AM05 predicts that Al2LaGe2 (P-3m1) (-1% [0001] uniaxial strain) has a volume of 21.9 Å³ per atom. In the lab, unstrained Al2LaGe2 (P-3m1) shows a volume of 22.43 Å³/atom (diffraction).

PBEsol predicts that Al (Fm-3m) has a volume of 16.1 Å³ per atom. Experimentally, it has a volume of 16.41 Å³/atom (diffraction).

r2SCAN predicts that bcc Rb (biaxial ε∥ = +1.6%, (111) plane) has a volume of 97.0 Å³ per atom. Experimentally, unstrained Rb (Im-3m) has a volume of 88.70 Å³/atom (90 K, diffraction).

GFN1-xTB (tight binding) gives AlGaP2 (P-4m2) (biaxial ε∥ = +3.6%, (110) plane) a volume of 22.7 Å³ per atom.

r2SCAN predicts that AlB2-type NbB2 (P6/mmm) (at a pressure of 4 GPa) has a volume of 9.1 Å³ per atom.

LDA gives zinc-blende AlAs (F-43m) a volume of 22.4 Å³ per atom. In the lab, it shows a volume of 22.67 Å³/atom (diffraction).

PBEsol gives TiHf3N4 (Pm-3m) a volume of 10.9 Å³ per atom.

r2SCAN gives Ti2HfC3 (I4/mmm) a volume of 11.0 Å³ per atom.

r2SCAN gives Rb2SiF6 (Fm-3m) a volume of 16.4 Å³ per atom.

SevenNet-0 (machine-learned potential) predicts that antifluorite Rb2Se (Fm-3m) (+0.75% biaxial strain in the (001) plane) has a volume of 45.2 Å³ per atom. In experiments on unstrained Rb2Se (Fm-3m), the volume is 42.97 Å³/atom (diffraction).

r2SCAN gives φ-In2Ag a volume of 22.4 Å³ per atom. Measurements on it find a volume of 22.17 Å³/atom (diffraction).

r2SCAN gives B2 ScCu a volume of 17.0 Å³ per atom. In the lab, it shows a volume of 17.26 Å³/atom (diffraction).